How well do first-principles methods describe PbAl2O4 (P1)?

Volume
- measured: 14.14 Å³/atom (diffraction)
- calculated, DFT-PBE: 15.69 Å³/atom
- calculated, DFT-r2SCAN: 15.03 Å³/atom